Formula  Symmetry  Case  Functional  Remark  Result  experiment
ordered Hg0.375Zn0.625S0.125Se0.875  #6  neutral lithium interstitial defect, 32-atom cell, from the pure elements  SCAN+rVV10  doubtful: it includes the strain energy of another functional's geometry  formation energy -0.50 eV  -
Zr2BiAs  P63/mmc  Mg substituting for Bi, 1 in 8  HSE06  -  density of states within about 0.4 eV of the Fermi level 0.341 states/eV per atom  -
Cs1 Cu5 Se3  #51  -  r²SCAN  -  volume 20.6 Å³/atom  volume 20.49 Å³/atom (300 K, diffraction)
Ga2 Mg1 Pd4 Sc1  #166  neutral vacant scandium site, 32-atom cell, from the pure elements  r²SCAN  -  formation energy 2.63 eV  -
ordered Sn0.5Si0.5O2  #186  -  HSE06  -  density 2.642 g/cm³; mean distance to the nearest neighbour 1.655 Å; lattice constant a 5.726 Å; lattice constant c 9.335 Å; mean distance from Si to its 4 nearest neighbours 1.607 Å; mean distance from Sn to its 4 nearest neighbours 1.898 Å  -
Co1 La2 O6 Pt1  #14  (010) surface plane, 11.6 Å film  HSE06  -  electron affinity 4.27 eV  -
Mn2 Ni1 O9 Sr3  #164  -  r²SCAN  -  density 5.809 g/cm³; mean distance to the nearest neighbour 2.053 Å; lattice constant a 5.374 Å; lattice constant c 6.578 Å; mean distance from Ni to its 6 nearest neighbours 1.899 Å; mean distance from Mn to its 6 nearest neighbours 1.900 Å  -
Ge2 Sn1  #119  antimony on the germanium site (next to 4 Sn), 1 in 20  rev-vdW-DF2  -  density of states within about 0.4 eV of the Fermi level 0.158 states/eV per atom  -
Bi2 Ca1 O4  #12  -  LDA  doubtful: it includes the strain energy of another functional's geometry  formation energy -2.05 eV/atom  -
KScSe2  P-3m1  (11-20) surface, 13.7 Å film  r²SCAN  -  electron affinity 2.84 eV  -
Sn8Si7C  P1  neutral Sn-on-Si antisite (site 7 of 7), 32-atom cell  r²SCAN  -  density of states within about 0.4 eV of the Fermi level 0.131 states/eV per atom  -
Cu3Au-type Ni3Sn  -  rhodium on the tin site, 1 in 8  PBEsol  -  lattice constant a 3.663 Å; mean distance from the doped site to its 12 nearest neighbours 2.543 Å; change in volume per atom -1.165 %  -
Cr5 V1  #65  (100) surface plane, 12.0 Å film  HSE06  -  work function 4.87 eV  -
ordered In0.625Ga0.375Se  #6  neutral vacant selenium site (site 8 of 8), 32-atom cell, from the pure elements  r2SCAN+D3(BJ)  -  formation energy 2.45 eV  -
C7 Hf4 Zr3  #160  neutral vacant carbon site (site 1 of 7), 42-atom cell  r²SCAN  -  density of states within about 0.4 eV of the Fermi level 0.135 states/eV per atom  -
ordered SnS0.25Se1.75  #8  freestanding sheet, 2 layers  SCAN  doubtful  ionization energy 6.26 eV  -